Computed values

Crystal, Symmetry, Case, Method, Remark, Result, measured
Fe8Co7Ni, P4/mmm, +2% biaxial strain in the (001) plane, PBE, -, N(E) within ~0.4 eV of E_F 0.815 states/eV per atom; near-E_F spin polarization -62.72 %; maximum local spin moment 2.790 μB; E(ε) − E(0) 5.812 meV per atom; average of the two in-plane principal stresses (tension taken as positive) 4.045 GPa, -
SnZrGe2Se8, Pmm2, under 8 GPa, LDA, -, N(E) within ~0.4 eV of E_F 0.417 states/eV per atom, -
Ba2CoS2Br2, I4/mmm, ferromagnetic configuration, PBE, -, N(E) within ~0.4 eV of E_F 0.569 states/eV per atom; near-E_F spin polarization -80.10 %; maximum local spin moment 1.884 μB, -
MoSe3, Imma, -, revTPSS, -, N(E) within ~0.4 eV of E_F 0.632 states/eV per atom, -
Ti8C5, R-3m, -0.75% axial strain in the [0001] direction, RPBE, -, N(E) within ~0.4 eV of E_F 0.501 states/eV per atom, -
Ru3RhCo2Al6, Cmmm, -, PBEsol, -, N(E) within ~0.4 eV of E_F 0.634 states/eV per atom, -
PbSi2Ge3, Cm, on the lattice of SnSi2Ge3, PBE, -, N(E) within ~0.4 eV of E_F 0.087 states/eV per atom; G_Hill 38.18 GPa; aggregate Young's modulus Y (VRH) 95.71 GPa, -
Sr3Fe2O5Br2, I4/mmm, -, r2SCAN, -, N(E) within ~0.4 eV of E_F 0.179 states/eV per atom; near-E_F spin polarization -47.10 %; maximum local spin moment 3.871 μB, "ordered moment = 4.08 μB (for Fe, 4 K, neutron powder diffraction)"
Li2CuS2, P-4m2, "ordering with P-4m2 symmetry, 100% of pairs unlike", vdW-DF2, -, N(E) within ~0.4 eV of E_F 0.654 states/eV per atom; energy difference ΔE with respect to the P-4m2 arrangement having 67% dissimilar-atom pairs 51.34 meV per atom, -
HfV2C3, C2/m, -, PBEsol, -, N(E) within ~0.4 eV of E_F 0.466 states/eV per atom, -
InSn2, P2, -, r2SCAN, doubtful, N(E) within ~0.4 eV of E_F 0.480 states/eV per atom, -
GeSi9C2, Cm, -, AM05, -, N(E) within ~0.4 eV of E_F 0.122 states/eV per atom, -